Hf4C3N [Pm-3m] was studied in optB86b-vdW, where its mean density of states in a window of roughly ±0.4 eV centred on E_F equals 0.176 states/eV per atom and its energy of mixing ΔE_mix (reference states: HfN and HfC, both in space group Fm-3m) equals -56.19 meV per atom.
Within DFT-r2SCAN, a neutral Zn vacancy in Y2PtZn [P4/mmm] (32-atom cell) is found to have a mean density of states in a window of roughly ±0.4 eV centred on E_F of 0.581 states/eV per atom.
Within DFT-PBE, a neutral Si vacancy in MnP-type PdSi [Pnma] (32-atom cell) is found to have a mean density of states in a window of roughly ±0.4 eV centred on E_F of 0.260 states/eV per atom.
Within DFT-r2SCAN, a neutral Ru vacancy (V_Ru) in hcp ruthenium (36 atoms per supercell) is found to have a mean density of states in a window of roughly ±0.4 eV centred on E_F of 0.817 states/eV per atom.
Within DFT-r2SCAN, substitutional Ta on the Ti site (Ta_Ti) in ordered Hf0.25Zr0.25Ti0.5Si2 [Cm] (25% Ta doping) is found to have a mean density of states in a window of roughly ±0.4 eV centred on E_F of 0.300 states/eV per atom.
Within DFT-PBEsol, substitutional Pb on the Bi site (Pb_Bi) in NiAs-type nickel bismuthide (on 1 of 16 sublattice sites) is found to have a mean density of states in a window of roughly ±0.4 eV centred on E_F of 0.600 states/eV per atom.
Within DFT-PBE, substitutional Sn on the In site (Sn_In) in Pt5InAs [P4/mmm] (on 1 of 4 sublattice sites) is found to have a mean density of states in a window of roughly ±0.4 eV centred on E_F of 0.281 states/eV per atom.
Sn substituting for Ti in HfTiN2 [Pmmn] (1 in 8) was studied in DFT-r2SCAN, where its mean density of states in a window of roughly ±0.4 eV centred on E_F equals 0.337 states/eV per atom.
Within DFT-r2SCAN, a neutral N vacancy (next to 6 Ti) in HfTi2N3 [P-3m1] (24-atom cell) is found to have a mean density of states in a window of roughly ±0.4 eV centred on E_F of 0.405 states/eV per atom.
lanthanum hexaboride [Pm-3m] was studied in DFT (LDA), where its mean density of states in a window of roughly ±0.4 eV centred on E_F equals 0.136 states/eV per atom.
Neutral interstitial Os (Os_i) in CsOs2O6 [I41/amd] (36 atoms per supercell) was studied in DFT-r2SCAN (remark: doubtful: the average over energy may be far from the value at the Fermi level itself, and can even change the other way), where its mean density of states in a window of roughly ±0.4 eV centred on E_F equals 0.480 states/eV per atom.
The neutral N vacancy (V_N) in rocksalt scandium nitride [Fm-3m] (32 atoms per supercell) was studied in DFT-PBEsol, where its mean density of states in a window of roughly ±0.4 eV centred on E_F equals 0.150 states/eV per atom.
B substituting for C (site 3 of 3) in Si6C5Ge [Pmm2] (20% B) was studied in TPSS, where its mean density of states in a window of roughly ±0.4 eV centred on E_F equals 0.064 states/eV per atom.
Within DFT-PBE, substitutional Ag on the Cu site (Ag_Cu) in BaLaCuBO5 [P4bm] (on 1 of 4 sublattice sites) is found to have a mean density of states in a window of roughly ±0.4 eV centred on E_F of 0.088 states/eV per atom.
Substitutional Mo on the Pd site (Mo_Pd) in PdCo2Si6 [P-3m1] (on 1 of 4 sublattice sites) was studied in DFT-PBEsol, where its mean density of states in a window of roughly ±0.4 eV centred on E_F equals 0.295 states/eV per atom.
ordered WSe0.75Te1.25 [Pm] was studied in DFT (LDA), where its mean density of states in a window of roughly ±0.4 eV centred on E_F equals 0.277 states/eV per atom.
Within DFT-PBEsol, Sc3NTe3 [P-62m] is found to have a mean density of states in a window of roughly ±0.4 eV centred on E_F of 0.168 states/eV per atom.
TaMoC2 [P-6m2] was studied in DFT-PBEsol, where its mean density of states in a window of roughly ±0.4 eV centred on E_F equals 0.476 states/eV per atom.
Within DFT-PBEsol, substitutional Ta on the Lu site (Ta_Lu) in L12 LuGa3 (25% Ta doping) (remark: doubtful: the k-mesh, or the interpolation on it, may be too coarse) is found to have a mean density of states in a window of roughly ±0.4 eV centred on E_F of 0.332 states/eV per atom.
Within DFT-PBE, a neutral Al-on-Si antisite in Ba3Al2Si2 [Immm] (35-atom cell) is found to have a mean density of states in a window of roughly ±0.4 eV centred on E_F of 0.560 states/eV per atom.
Within r2SCAN+rVV10, murashkoite (iron monophosphide) ((001) biaxial strain, ε_∥ = +4.5%) is found to have a mean density of states in a window of roughly ±0.4 eV centred on E_F of 0.193 states/eV per atom and a largest single-site spin moment (m_max) of 1.289 μ_B. In experiments on unstrained FeP (orthorhombic MnP-type, Pnma), the ordered moment is 0.4 μB (for Fe, neutron powder diffraction).
Within SCAN, Ta2W4C3N3 [Cm] is found to have a mean density of states in a window of roughly ±0.4 eV centred on E_F of 0.164 states/eV per atom.
Within DFT-PBEsol, Zr2TaC [P63/mmc] is found to have a mean density of states in a window of roughly ±0.4 eV centred on E_F of 0.808 states/eV per atom.
Within DFT-r2SCAN, a neutral H interstitial in TaSiC2 [R3m] (28-atom cell) is found to have a mean density of states in a window of roughly ±0.4 eV centred on E_F of 0.291 states/eV per atom.